Calculated properties

r2SCAN+rVV10 predicts that SrSn₂As₂ (No. 186) has an energy of formation of -0.62 eV per atom.
r2SCAN gives KAcZr2O6 (Cm) an energy above competing phases of -22 meV/atom.
r2SCAN+rVV10 gives HCl (No. 146) a calculated band gap of 6.22 eV.
r2SCAN predicts that NaVF6 (P312) has an electronic permittivity of 2.26, a lowest optical vibration at Γ of 70 cm⁻¹ and a highest vibration at Γ, with the longitudinal shift of 769 cm⁻¹.
r2SCAN+D4 gives Li₆BAs₃ (No. 167) a net moment of 0.00 μB per atom.
LDA gives Be₇NbO₉F (No. 3) a density of 3.76 g/cm³.
r2SCAN+rVV10 with independent particles and HSE06's gap gives Ba3Al2Te6 (C2/c) an electronic permittivity by independent particles of 6.33, a spread of the onset of absorption between polarisations of 0.16 eV, a limiting solar efficiency of a film 500 nm thick of 5.7 % and an absorption coefficient at 589 nm of 0.00 per μm.
isotropic Eliashberg theory in PBEsol gives LiCaAl₂Si₂ (No. 194) a superconducting temperature by isotropic Eliashberg theory of 0.2 K.
r2SCAN predicts that Mg2GeSe4 (Pnma) has a static permittivity of 10.6.
r2SCAN, for one domain at 0 K gives YAc₂ScO₆ (No. 146) a size of the longitudinal piezoelectric coefficient d along c of 42.3 pC/N.
LDA gives TaWB₂ (No. 38) a calculated band gap of 0.00 eV.
r2SCAN+rVV10 predicts that RbAgZnTe2 (P21/c) has a net moment of 0.00 μB per atom.
DD-r2SCANH with spin-orbit coupling gives Cs₂AgBiCl₆ double perovskite a calculated band gap of 3.33 eV. When it is measured, the band gap is 2.77 eV (elpasolite (double perovskite), powder, indirect).
r2SCAN predicts that NaAlF₄ (No. 5) (remark: without LO-TO splitting) has a top optical phonon of 695 cm⁻¹.
DD-r2SCANH with spin-orbit coupling gives RbTaF₆ (No. 148) a calculated band gap of 12.22 eV.
r2SCAN predicts that CaGa2SiO6 (P21/c) has a volume of 11.2 Å³ per atom.
r2SCAN+D4 gives SbS3F5 (P1) a net moment of 0.00 μB per atom.
r2SCAN gives Nb₂RuB₂ (No. 127) a volume of 11.9 Å³ per atom.
r2SCAN+rVV10 predicts that La₄B₂N₅ (No. 12) has a density of 6.58 g/cm³, an energy above competing phases of -1 meV/atom, a cohesive energy of 6.45 eV/atom and a states at Fermi level of 0.11 per eV per atom.
vdW-DF3-opt2 gives InGe₂SCl (No. 156) a density of 4.15 g/cm³ and an energy above competing phases of 91 meV/atom.
HSE06+D3 gives calomel (HgCl) a volume of 27.1 Å³ per atom. In experiments on HgCl (I4/mmm), the volume is 27.35 Å³/atom (diffraction).
r2SCAN predicts that Ti₃WC₄ (No. 166) has an energy of formation of -0.75 eV per atom.
r2SCAN+rVV10 gives Lu₃Ir (No. 62) a spin polarisation of the current, negative for the minority spin of 0.0 %, a root-mean-square Fermi velocity of 2.57 10⁵ m/s, a lowest plasma frequency of any direction of 2.08 eV, a resistivity times mean free path of 29.5 10⁻¹⁶ Ω m², a resistivity times mean free path, along the best axis of 27.5 10⁻¹⁶ Ω m² and a resistivity times mean free path, along the worst axis of 30.8 10⁻¹⁶ Ω m².
r2SCAN gives YbMgBi₂ (No. 129) (remark: the magnetic order is undecided) a net moment of 0.02 μB per atom.